r2SCAN+U gives Ba2La2CoW2O12 (R-3m) a μ_0M_s of 0.14 T. Measurements on Ba2La2CoW2O12 (R-3) find a saturation moment per atom of 0.1105 μB (powder, 1.8 K, DC magnetisation).